Computed values

compound & space group & case & method & remark & result & experimental value \\
\hline
O4TiW & Pnc2 & - & DFT (PBEsol) & - & electronic density of states near the Fermi level (within about 0.4 eV) 0.638 states/eV per atom & - \\
Fe3Li4MoP4 & Amm2 & -3% biaxial strain in the (100) plane & SevenNet-l3i5 (machine-learned potential) & - & strain-induced change in total energy 12.01 meV atom⁻¹; average in-plane stress (tensile positive) -4.807 GPa & - \\
Ge2Si7Sn7 & P3m1 & - & GFN1-xTB (tight binding) & - & B0 54 GPa & - \\
C2SiTi & P63mc & +2% biaxial strain in the (0001) plane & PET-OMAD-S (machine-learned potential) & - & lowest optical phonon frequency at Γ (imaginary shown as negative) 114.4 cm⁻¹ & - \\
zinc-blende CdS & - & -2% uniaxial strain along [001] & DFT (PBEsol) & - & volume per atom 24.7 Å³ per atom & unstrained CdS (F-43m): volume = 24.81 Å³/atom (diffraction) \\
Na6Sb2Zn & C2/m & - & PET-MAD-S 1.6 (machine-learned potential) & - & volume per atom 27.6 Å³ per atom & - \\
Na5NiSC2 & P4/mmm & - & DFT (PBEsol) & - & volume per atom 21.4 Å³ per atom & - \\
CdMg2S4Sn & P4/mmm & - & DFT (PBEsol) & - & volume per atom 19.8 Å³ per atom & - \\
GeN4SiZn2 & Pc & +3% biaxial strain in the (010) plane & DFT-LDA & - & computed bandgap energy 2.34 eV & - \\
NbSSe & - & sheet, +3% uniaxial strain in its plane, at right angles to a shortest lattice vector & DFT-LDA & doubtful & electron work function 5.91 eV & - \\
S3Se7Sn5 & Cm & - & PBE+D3(BJ) & - & volume per atom 24.6 Å³ per atom & - \\
TaNbVN3 & P-6 & -4.5% biaxial strain in the (0001) plane & DFT (PBEsol) & doubtful: the k-mesh, or the interpolation on it, may be too coarse & electronic density of states near the Fermi level (within about 0.2 eV) 0.198 states/eV per atom & - \\
O5Ta2 & Cmmm & - & HSE06@PBE & - & computed bandgap energy 3.98 eV & O5Ta2 (phase not stated): band gap = 4.2 eV (300 K) \\
Pd3Sn2Sb2 & Cm & - & PET-OMat-S (machine-learned potential) & - & B0 85 GPa & - \\
CGe4Si4Ta & Imm2 & - & MACE-MPA-0 (machine-learned potential) & - & lowest optical phonon frequency at Γ (imaginary shown as negative) 30.66 cm⁻¹ & - \\
MoSeTe & P-6m2 & -1.5% biaxial strain in the (0001) plane & r2SCAN+D3(BJ) & - & strain-induced change in total energy 6.239 meV atom⁻¹; average in-plane stress (tensile positive) -2.996 GPa & - \\
NiP & P63/mmc & on the lattice of NiAs & DFT (PBE) & - & nearest-neighbor distance averaged over all atoms 2.455 Å; P-site bond length averaged over the 6 nearest neighbours 2.455 Å & - \\
CuPt-ordered AsIn2P & R3m & +1% biaxial strain in the (0001) plane & DFT (PBEsol) & - & lattice parameter along the a axis 4.265 Å; unit cell dimension c 20.57 Å; density ρ 5.159 g/cc; nearest-neighbor distance averaged over all atoms 2.575 Å; minimum first-shell distance around In 2.547 Å; maximum distance from In to its first-shell neighbors 2.630 Å & - \\
ScGe2GaTe5 & P3m1 & +1% biaxial strain in the (0001) plane & rVV10 & doubtful & strain-induced change in total energy 0.711 meV atom⁻¹ & - \\
PbSSeSn & P4/mmm & -1% uniaxial strain along [110] & DFT (PBE) & - & volume per atom 27.2 Å³ per atom & - \\
AsNb3P2 & C2 & +1.6% biaxial strain in the (001) plane & PET-OMAD-S (machine-learned potential) & - & volume per atom 16.5 Å³ per atom & - \\
GeHf2O8Si & I-4 & - & RPBE & - & electron effective mass m* 1.25 m₀ & - \\
L12 CuNi3 & - & - & DFT (PBEsol) & - & maximum local spin moment 0.487 μB; ν_VRH 0.311; longitudinal sound speed in the polycrystalline material 5.950 km/s; transverse wave speed cT in a polycrystalline solid 3.116 km/s; Debye characteristic temperature from elastic data 472.6 K & - \\
O2Ti & P3121 & +1% uniaxial strain along [11-20], other dimensions held & PBE0 & - & computed bandgap energy 5.79 eV & unstrained O2Ti (anatase, I41/amd): band gap = 3.3 eV (298 K, stated as direct) \\
InO3Sc & R3c & +0.75% biaxial strain in the (10-10) plane & DFT (PBEsol) & - & unit cell dimension c 14.54 Å; density ρ 5.612 g/cc; nearest-neighbor distance averaged over all atoms 2.078 Å; minimum first-shell distance around O 2.062 Å; maximum distance from O to its first-shell neighbors 2.282 Å; lattice strain perpendicular to the (10-10) planes -0.689 % & - \\
In2PSb & R3m & at 8 GPa & DFT (PBE) & doubtful & electronic density of states near the Fermi level (within about 0.2 eV) 0.037 states/eV per atom & - \\
zinc-blende SZn & - & -2.4% uniaxial strain along [110], other dimensions held & DFT (PBE) & without LO-TO splitting & ω_max(Γ) 274 cm⁻¹ & unstrained SZn (F-43m): highest zone-centre phonon = 277.5 cm⁻¹ (16 K, Raman scattering) \\
As3Ga4Sb & Cm & +1.5% biaxial strain in the (001) plane, other dimensions held & GFN1-xTB (tight binding) & - & strain-induced change in total energy 4.411 meV atom⁻¹; average in-plane stress (tensile positive) 1.792 GPa & - \\
C2SiZr & P3m1 & - & MACE-MPA-0 (machine-learned potential) & - & E_form 0.06 eV per atom & - \\
CdPbSeTe & R3m & -1.2% biaxial strain in the (10-10) plane & DFT (PBE) & - & unit cell dimension c 21.03 Å; density ρ 7.552 g/cc; nearest-neighbor distance averaged over all atoms 2.981 Å; minimum first-shell distance around Te 3.028 Å; maximum distance from Te to its first-shell neighbors 3.242 Å; lattice strain perpendicular to the (10-10) planes 1.271 % & - \\
Pt3Se4Te2 & C2/m & - & DFT (PBE) & - & minimum first-shell distance around Pt 2.554 Å; maximum distance from Pt to its first-shell neighbors 2.686 Å & - \\
Bi2GaInN8Sc4 & Cmmm & - & SevenNet-0 (machine-learned potential) & - & volume per atom 12.8 Å³ per atom & - \\